{"formula": "BiSbTe₂O₇", "sg": "C2/m", "xc": "HSE06", "V/N [Å³/atom]": 17.4}
{"formula": "hcp Ru", "sg": "P63/mmc", "case": "-1.6% biaxial strain in the (0001) plane", "xc": "MS-PBEl", "V/N [Å³/atom]": 13.1, "observed": "unstrained Ru (P63/mmc): volume = 13.57 Å³/atom (diffraction)"}